Simulation summary

Formula & Space group & Case & Method & Remark & Result & experiment \\
\hline
Ti3SiN4 (100) & Pm-3m & - & r²SCAN & - & surface energy 0.29 J/m2 & - \\
LuZn3P3 & P63/mmc & gap: HSE06, wavelength: 589, thickness: 500 & r2SCAN with independent particles and HSE06's gap, where absorption reaches 1 per μm & by direct transitions alone, 1.30 eV above the indirect gap & photon energy at which absorption reaches 1 per μm 2.29 eV & - \\
Rb2Ba(CO3)2 & R-3m & - & HSE06 & - & calculated least direct gap 5.35 eV & - \\
Ni7Sn8 & P2/m & (101) surface, no spin & r²SCAN & - & surface energy 1.12 J/m2 & - \\
MAB phase Mn2AlB2 & Cmmm & - & LDA & - & reflectance at 58.4 nm by TDDFT 25.0 %; reflectance at 30.4 nm by TDDFT 0.66 %; depth of absorption at 58.4 nm by TDDFT 9.3 nm; depth of absorption at 30.4 nm by TDDFT 30.0 nm & - \\
AgCuZnGeTe4 & I-4 & - & HSE06 & - & calculated band gap 0.35 eV & - \\
Mg4Te3Se & P-4m2 & gap: G0W0, wavelength: 589, thickness: 10000 & G0W0 from r2SCAN & - & calculated band gap by G0W0 to which the spectrum is moved 3.93 eV & - \\
Al2SiTe & I-42d & - & derived from AMSET without the carriers' screening of phonons (r2SCAN's bands fitted to HSE06's, with spin-orbit coupling), and from the phonons' Boltzmann equation (r2SCAN) & - & peak figure of merit with holes at 600 K for the lattice scaled from 300 K 0.205 & - \\
HfGeTe3 (001) & Pnma & - & r²SCAN & - & surface energy 0.04 J/m2 & - \\
GeSi3O8 & P3221 & - & HSE06 & - & formation energy -2.61 eV/atom & - \\
CaSn2P2 & P63/mmc & - & r2SCAN+rVV10 & - & density 3.93 g/cm³; energy above competing phases 58 meV/atom; cohesive energy 3.80 eV/atom & - \\
TaNb3Ga2C2 & P3m1 & - & r2SCAN, from the optical spectrum & - & plasma energy of the free electrons 4.63 eV & - \\
Na6WP4 & P63mc & - & r²SCAN & - & lattice thermal conductivity along a at 300 K by the Boltzmann equation in r2SCAN 1.79 W/(m K); lattice thermal conductivity along b at 300 K by the Boltzmann equation in r2SCAN 1.79 W/(m K); lattice thermal conductivity along c at 300 K by the Boltzmann equation in r2SCAN 2.22 W/(m K); free path beyond which half of the heat is carried at 300 K by the Boltzmann equation in r2SCAN 29.0 nm; mean lattice thermal conductivity with one isotope of each element at 300 K by the Boltzmann equation in r2SCAN 1.93 W/(m K); share of the heat-carrying phonons' scattering that is by four-phonon collisions at 300 K by the Boltzmann equation in r2SCAN 6.4 % & - \\
MgTi3N4 & R-3m & - & r²SCAN & - & formation energy -1.76 eV/atom & - \\
CdZn4Te5 & I-4 & temperature: 300 & r²SCAN & - & lattice thermal conductivity in its best direction at 300 K by the Boltzmann equation in r2SCAN 8.26 W/(m K); mean lattice thermal conductivity with one isotope of each element at 300 K by the Boltzmann equation in r2SCAN 8.19 W/(m K); share of the heat-carrying phonons' scattering that is by four-phonon collisions at 300 K by the Boltzmann equation in r2SCAN 16.5 %; free path beyond which half of the heat is carried at 300 K by the Boltzmann equation in r2SCAN 192.7 nm; lattice thermal conductivity along a at 300 K by the Boltzmann equation in r2SCAN 8.26 W/(m K); lattice thermal conductivity along b at 300 K by the Boltzmann equation in r2SCAN 8.26 W/(m K) & - \\
orthorhombic yttrium tungstate & - & - & r²SCAN & - & density 4.27 g/cm³; energy above competing phases 17 meV/atom; cohesive energy 6.74 eV/atom & density 4.4 g/cm³ \\
Na2CoGeO4 & Pmn21 & start: HSE06 & spin-polarised G0W0 from HSE06 & - & margin from the conduction edge up to the lowest empty d level by G0W0 from HSE06 2.14 eV & - \\
BaIn2Al2 & I4/mmm & - & r²SCAN & - & width of the hyperbolic range of photon energy 0.04 eV; chroma C* 2; lightness L* 82.9; redness a* -1; yellowness b* -2; least plasma energy over polarisations 2.13 eV & - \\
rocksalt strontium oxide & Fm-3m & temperature: 300 & HSE06 & - & lattice thermal conductivity in its best direction at 300 K by the Boltzmann equation in HSE06 11.65 W/(m K); mean lattice thermal conductivity with one isotope of each element at 300 K by the Boltzmann equation in HSE06 11.68 W/(m K); share of the heat-carrying phonons' scattering that is by four-phonon collisions at 300 K by the Boltzmann equation in HSE06 12.4 %; free path beyond which half of the heat is carried at 300 K by the Boltzmann equation in HSE06 70.3 nm; lattice thermal conductivity along a at 300 K by the Boltzmann equation in HSE06 11.65 W/(m K); lattice thermal conductivity along b at 300 K by the Boltzmann equation in HSE06 11.65 W/(m K) & thermal conductivity 12 W/(m K) (300 K) \\
Al2Hf5N3 & R-3m & (01-18) surface & r²SCAN & - & surface energy 1.93 J/m2 & - \\
gallium(III) telluride & Cc & - & r2SCAN+rVV10 & - & volume 31.2 Å³/atom & - \\
SrNi4O8 & C2/m & - & r2SCAN+U & - & shear modulus 49 GPa; Young's modulus 124 GPa & - \\
zircon-type ScVO4 & I41/amd & - & r2SCAN+U & - & density 3.77 g/cm³; energy above competing phases -53 meV/atom & density 3600 kg/m³, or 3.6 g/cm³ \\
SnTa2Se4 & Imm2 & - & r²SCAN & - & volume 23.9 Å³/atom & - \\
Cu2Ga2TeSe3 & C2 & - & HSE06 & - & volume 23.5 Å³/atom & - \\
InCrCl6 & C2 & - & HSE06 & - & calculated least direct gap 4.34 eV; calculated band gap with spin-orbit coupling 4.28 eV & - \\
beta-ditantalum nitride & - & - & r²SCAN & - & volume 13.3 Å³/atom & - \\
Na2LiAu4 & R-3m & - & r²SCAN & - & shear modulus 17 GPa; Young's modulus 46 GPa & - \\
Ni5ZnAl2 (221) & Cmmm & without spin polarization & r²SCAN & - & surface energy 2.01 J/m2 & - \\
SrAcCrO4 & I4mm & - & r²SCAN & - & formation energy -3.14 eV/atom & - \\
Sc3TiN4 & Cmmm & spin-orbit: if heavy & r2SCAN with the coupling to phonons & - & Sommerfeld coefficient γ in r2SCAN, with any correction for spin-orbit coupling 4.37 mJ/(mol K²) & - \\
Bi3GaS6 & Cmc21 & temperature: 300 & Boltzmann equation in PBEsol & - & mean lattice thermal conductivity at 300 K by the Boltzmann equation in PBEsol 0.86 W/(m K); lattice thermal conductivity in its worst direction at 300 K by the Boltzmann equation in PBEsol 0.67 W/(m K); ratio of the best direction's lattice thermal conductivity to the worst's at 300 K by the Boltzmann equation in PBEsol 1.54; mean width of the phonons, as a share of their frequency, at 300 K by the Boltzmann equation in PBEsol 4.46 %; share of the lattice thermal conductivity that is tunnelling between modes at 300 K by the Boltzmann equation in PBEsol 27.13 % & - \\